Calculations on CaHfO3 in R-3 with SevenNet-0 (machine-learned potential) yield a formation energy per atom of -3.41 eV per atom. When CaHfO3 (Pnma) is measured, the formation enthalpy is -425.1 kcal/mol (298 K). Calculations on CaCu₂As₂ in P3̄m1, #164 with GGA-PBEsol yield a formation energy per atom of -0.42 eV per atom. With GGA-PBEsol, we obtain for Ta₂WMn in Pmma, #51 a formation energy per atom of -0.14 eV per atom. With HSE, we obtain for CdHg₂Se₃ in Cc, #9 a formation energy per atom of -0.46 eV per atom. With DFT-LDA, we obtain for InGa₂BAs₄ in Cm, #8 (remark: doubtful: it includes the strain energy of another functional's geometry) a formation energy per atom of -0.08 eV per atom. With PET-OMat-S (machine-learned potential), we obtain for LaSc₅Rh₄ in P4/mmm, #123 a formation energy per atom of -0.77 eV per atom. With r²SCAN, we obtain for Y2AlCoIr2 in C2/m a formation energy per atom of -0.76 eV per atom. Calculations on K₂SnBr₄ in C2/m, #12 with HSE yield a formation energy per atom of -1.45 eV per atom. Calculations on beta-MoSi2 in P6222 with MACE-MPA-0 (machine-learned potential) yield a formation energy per atom of -0.48 eV per atom. Experimentally, MoSi2 (I4/mmm) has a formation enthalpy of -134 kJ/mol (298 K). With MS-PBEl, we obtain for Ga₃NAsSb in Imm2, #44 (remark: doubtful: it includes the strain energy of another functional's geometry) a formation energy per atom of 0.06 eV per atom. With r²SCAN, we obtain for RuCo₂PtAl₄ in R3̄m, #166 a formation energy per atom of -0.73 eV per atom. Calculations on W₂Si₃Ge in Amm2, #38 with MACE-MPA-0 (machine-learned potential) yield a formation energy per atom of -0.24 eV per atom. With GGA-PBEsol, we obtain for IGZO in R3m, #160 a formation energy per atom of -1.73 eV per atom. With DFT-LDA, we obtain for tetragonal iron disilicide (remark: doubtful: it includes the strain energy of another functional's geometry) a formation energy per atom of -0.56 eV per atom. Experimentally, it has a formation enthalpy of -77.8 kJ/mol, or -0.269 eV/atom (tetragonal). Calculations on Ag₄HgGe₂S₇ in Cc, #9 with HSE (remark: doubtful: it includes the strain energy of another functional's geometry) yield a formation energy per atom of -0.32 eV per atom. Calculations on Hg₂ZnTe₃ in Cc, #9 with r²SCAN+SOC (remark: doubtful: it includes the strain energy of another functional's geometry) yield a formation energy per atom of -0.33 eV per atom. With BLYP, we obtain for HfNiGe₂ in P4/nmm, #129 (remark: doubtful: it includes the strain energy of another functional's geometry) a formation energy per atom of -0.28 eV per atom. With GGA-PBEsol, we obtain for MgZrPtAg in F4̄3m, #216 a formation energy per atom of -0.58 eV per atom. Calculations on CrB-type HfAl with GGA-PBEsol yield a formation energy per atom of -0.41 eV per atom. In experiments on it, the formation enthalpy is -79.79 kJ/mol (direct synthesis calorimetry). With rVV10, we obtain for a freestanding sheet of MnAs₂F₁₂ in P1̄, #2 (1 layer thick) a formation energy per atom of -2.15 eV per atom. With DFT-LDA, we obtain for a sheet of Sb2SSeTe in Cm (1 layer) (remark: doubtful: it includes the strain energy of another functional's geometry) a formation energy per atom of -0.14 eV per atom. With r²SCAN, we obtain for Hg4STe3 in P-4m2 a formation energy per atom of -0.17 eV per atom. Calculations on a freestanding sheet of Bi₃Sb₃S₄Te₅ in P1, #1 (1 layer thick) with BEEF-vdW (remark: doubtful: it includes the strain energy of another functional's geometry) yield a formation energy per atom of -0.17 eV per atom. Calculations on Pd₄Cd₄Ag in Imm2, #44 with GGA-PBEsol yield a formation energy per atom of -0.28 eV per atom.